DFT results

We ran vdW-DF-cx on Cu$_{4}$WTi$_{3}$ (space group No. 107) and found that its average volume per atom is 13.8 Å³/atom.

When alpha-CdSO4 (space group Pmn21) is calculated with r2SCAN+rVV10, the average volume per atom is 12.0 Å³/atom. As measured, it has a volume of 12.12 Å³/atom (diffraction).

We ran revPBE on PbCdAu$_{3}$ (space group No. 156) and found that its average volume per atom is 23.9 Å³/atom.

When Pt2Mo-type Ni$_{2}$Mo is calculated with MACE-MPA-0 (machine-learned potential), the average volume per atom is 12.4 Å³/atom.

When cubic TiSrO$_{3}$ (space group No. 221) is calculated with revPBE, the average volume per atom is 12.5 Å³/atom. Experiment gives it a volume of 11.91 Å³/atom (diffraction).

When TiGeSi (space group No. 13) is calculated with MACE-MPA-0 (machine-learned potential), the average volume per atom is 15.1 Å³/atom.

We ran GGA-PBEsol on In$_{4}$Cu$_{2}$Ag$_{2}$Pd$_{3}$Ni$_{5}$ (space group No. 8) and found that its average volume per atom is 14.3 Å³/atom.

We ran GGA-PBEsol on SiGe5N8 (space group R-3m) and found that its average volume per atom is 9.7 Å³/atom.

We ran PET-OMat-S (machine-learned potential) on Co$_{2}$MoVSi$_{2}$ (space group No. 31) and found that its average volume per atom is 12.4 Å³/atom.

We ran LDA on ordered Mg$_{0.75}$Zn$_{0.25}$Se$_{0.75}$Te$_{0.25}$ (space group No. 1) and found that its average volume per atom is 26.0 Å³/atom.

We ran PET-OMAD-S (machine-learned potential) on Sn$_{8}$AuPd (space group No. 21) and found that its average volume per atom is 24.1 Å³/atom.

When SnGeO4 (space group Cmmm) is calculated with LDA, the average volume per atom is 10.5 Å³/atom.